DFT results

compound; space group; system; functional; remark; ionization potential [eV]; measured
InGa2SbAs2; No. 156; (11-20) facet, 6.3 Å film; DFT (LDA); -; 5.00; -
sodium niobium oxide (NaNbO3); No. 161; (11-20) facet, 8.1 Å film; DFT (LDA); -; 7.52; -
antifluorite Mg2Ge; No. 225; (111) facet, 11.0 Å film; SCAN; -; 3.36; -
anatase HfO2; No. 141; (100) facet, 4.0 Å film; DFT-PBEsol; -; 6.97; -
lithium gallium aluminum oxide (Li2GaAlO4); No. 12; (010) facet, 4.3 Å film; HSE06@PBE; -; 6.64; -
baddeleyite-type TiO2; -; (001) facet, 7.5 Å film; DFT (LDA); -; 7.95; TiO2 (P42/mnm): ionisation energy = 7.36 eV (single crystal, (001) face, photoelectron spectroscopy)
ordered Sc0.5In0.5N; No. 156; (11-20) facet, 7.1 Å film; B3LYP+D3(BJ)-ATM; -; 5.31; -
3R-WS2; -; 2D form, 2 layers; HSE06@PBE; doubtful; 5.41; WS2 (R3m): ionisation energy = 5.74 eV (film, 1 layer)
CdZn4S4Se; R3m; (11-20) surface, 7.9 Å film; DFT-PBEsol; -; 5.99; -
CdZn2Se3; Imm2; (010) surface, 6.2 Å film; PBEsol+D3(BJ); -; 5.60; -
orthorhombic ZnGeN2; Pna21; (010) surface, 13.0 Å film; HSE06@PBE; -; 6.96; -
orthorhombic Cu2GeSe3; Imm2; (100) surface, 4.0 Å film; DFT-PBEsol; -; 4.76; -
scandium copper indium oxide (ScCu2InO4); No. 12; (010) facet, 4.9 Å film; HSEsol; -; 5.13; -
RbAgHfTe3; P21/m; (010) surface, 4.2 Å film; PW91; -; 5.06; -
ordered ZnS0.5Se0.5; No. 160; (11-20) facet, 4.0 Å film; DFT (LDA); -; 6.06; -
Janus SnSSe; No. 156; 2D form, 2 layers; PBE+D3(BJ); doubtful; 6.36; -
cristobalite-type GeO2; No. 92; (001) facet, 7.2 Å film; vdW-DF; -; 8.00; -
ordered PbTe0.5S0.5; No. 123; (110) facet, 6.3 Å film; TPSS; -; 4.51; -
InGaSe2; Cm; sheet, 3 layers; HSE06@PBE; -; 5.71; -
ordered InTe0.75S0.25; -; 2D form; DFT (LDA); doubtful; 5.21; -
Bi3SbTe6; No. 6; 2D form, 2 layers; HSE06@PBE; -; 4.97; -
sodium thorium fluoride (Na2ThF6); No. 189; (10-10) facet, 15.6 Å film; DFT (r2SCAN); -; 8.26; -
MoSSe; No. 62; 2D form, 4 layers; r2SCAN+D3(BJ); -; 5.31; -
indium aluminum arsenide (In2AlAs3); No. 119; (100) facet, 4.2 Å film; DFT-PBEsol; -; 5.19; -
SiGe; P-6m2; (0001) surface, 19.4 Å film, hydrogen-capped; DFT (r2SCAN); -; 4.41; -
ordered Hf0.5Ti0.5O2; No. 13; (001) facet, 10.2 Å film; DFT-PBE; -; 6.77; -
titanium tin fluoride (TiSnF8); No. 65; 2D form, 1 layer; DFT (LDA); -; 10.98; -
1T-HfSe2; P-3m1; sheet, 2 layers; rev-vdW-DF2; -; 5.63; -
cesium yttrium silver fluoride (Cs2YAgF6); No. 225; (110) facet, 10.0 Å film; rev-vdW-DF2; -; 5.90; -
cuprite-type Ag2O; -; (111) facet, 8.3 Å film; LAK; -; 5.29; -
orthorhombic SnSe; No. 62; 2D form, 3 layers; rev-vdW-DF2; -; 4.55; SnSe (orthorhombic (GeS-type, Pnma)): ionisation energy = 4.92 eV ((100) face, XPS secondary cut-off)
GaAlAs2; Cm; (010) surface, 10.1 Å film; DFT (LDA); -; 5.18; -